Simulation summary

1. Li2H4O2BrI (Pmm2), +1% uniaxial strain along [001], other dimensions held: GW (G0W0 from r2SCAN) calculated lowest direct band-gap energy E_dir 6.460 eV
2. Al2GeS (I-42d), -1.5% isotropic strain within the (110) plane: DFT-HSE06 calculated lowest direct band-gap energy E_dir 2.007 eV, total energy per atom referenced to zero strain 4.588 meV/atom, mean in-plane stress σ_∥ (positive = tensile) -2.257 GPa
3. hafnium zirconium platinum sulfide HfZrPtS6 (P3m1), +2.25% isotropic strain within the (0001) plane: DFT (LDA) calculated lowest direct band-gap energy E_dir 1.074 eV
4. AsCsK2O4 (I-42m), at a pressure of 10 GPa: DFT-HSE06 calculated lowest direct band-gap energy E_dir 6.128 eV
5. Mg2Si (Fm-3m), -3.6% uniaxial strain along [001], other dimensions held: DFT-HSE06 calculated lowest direct band-gap energy E_dir 2.660 eV, total energy per atom referenced to zero strain 11.45 meV/atom, axial stress under uniaxial loading (tensile positive) -4.939 GPa; vs measured: unstrained Mg2Si (antifluorite, Fm-3m): smallest direct gap 2.27 eV (E0 transition at k = 0, tentative assignment, electroreflectance)
6. AtBa2O6Rb (R-3): r2SCAN+D3(BJ)-ATM calculated lowest direct band-gap energy E_dir 2.373 eV
7. aluminum gallium tin iodide AlGaSnI6 (R3), uniaxial [1-100] strain of -0.5%: HSE06+D3(BJ) calculated lowest direct band-gap energy E_dir 2.865 eV, total energy per atom referenced to zero strain 0.064 meV/atom, axial stress under uniaxial loading (tensile positive) -0.108 GPa
8. K2GaH5 (P4/mmm): DFT-HSE06 calculated lowest direct band-gap energy E_dir 2.526 eV, reciprocal of the direction-averaged inverse hole effective mass 0.733 m_e
9. ordered AlP0.2Sb0.8 (R3m): DFT-HSE06 calculated lowest direct band-gap energy E_dir 0.940 eV, reciprocal of the direction-averaged inverse hole effective mass 0.226 m_e
10. CIn2S (P-4m2): DFT (LDA) calculated lowest direct band-gap energy E_dir 0.378 eV
11. Ge2S2SnTe (P3m1): DFT-HSE06 calculated lowest direct band-gap energy E_dir 0.734 eV
12. strontium calcium gallium nitride Sr2CaGaN3 (P4/mmm), [110]–[001] shear strain: +1.8%: r2SCAN0 calculated lowest direct band-gap energy E_dir 1.222 eV, total energy per atom referenced to zero strain 0.547 meV/atom, shear stress τ 0.529 GPa
13. α-GeSe (Pnma), uniaxial [010] strain of +0.5%: TM calculated lowest direct band-gap energy E_dir 0.943 eV; vs measured: unstrained GeSe (Pnma): smallest direct gap 1.15 eV (single crystal, room-temperature absorption)
14. SrZnSb (C2/m): DD-PBE0 calculated lowest direct band-gap energy E_dir 0.818 eV
15. magnesium silver gallium telluride Mg2AgGaTe4 (I-42m), uniaxial [001] strain of +4.5%: HISS calculated lowest direct band-gap energy E_dir 2.491 eV, total energy per atom referenced to zero strain 5.865 meV/atom, axial stress under uniaxial loading (tensile positive) 1.390 GPa
16. lithium cadmium phosphide LiCdP (R-3m): GW (G0W0 from PBEsol) calculated lowest direct band-gap energy E_dir 1.435 eV; vs measured: LiCdP (half-Heusler, F-43m): band gap 1.3 eV
17. gold copper gallium oxide AuCuGa2O4 (P-6m2), at the lattice parameters of AgCuGa2O4: PBEsol+U calculated lowest direct band-gap energy E_dir 1.776 eV
18. GeMgS2 (R-3m): DFT-HSE06 calculated lowest direct band-gap energy E_dir 1.884 eV
19. silver zinc lead selenide Ag2ZnPbSe4 (I-4), at the lattice parameters of Ag2ZnGeSe4: HISS+SOC calculated lowest direct band-gap energy E_dir 0.568 eV
20. S (Cmcm), at a pressure of 2 GPa: rVV10 calculated lowest direct band-gap energy E_dir 0.736 eV
21. yttrium indium gallium nitride Y2In2GaN5 (R-3m): evGW0@r2SCAN calculated lowest direct band-gap energy E_dir 2.120 eV
22. B2C2Mg (Pnnm), at a pressure of 20 GPa: DSH calculated lowest direct band-gap energy E_dir 2.632 eV
23. CdZnSSe (P3m1): SCAN0 calculated lowest direct band-gap energy E_dir 3.115 eV; vs measured: Cd0.5Zn0.5S0.5Se0.5 (wurtzite, P63mc): band gap 2.45 eV (film, 300 K, optical transmission)
24. O4SiZr (F-43m), at the lattice parameters of TiSiO4: mBEEF calculated lowest direct band-gap energy E_dir 5.199 eV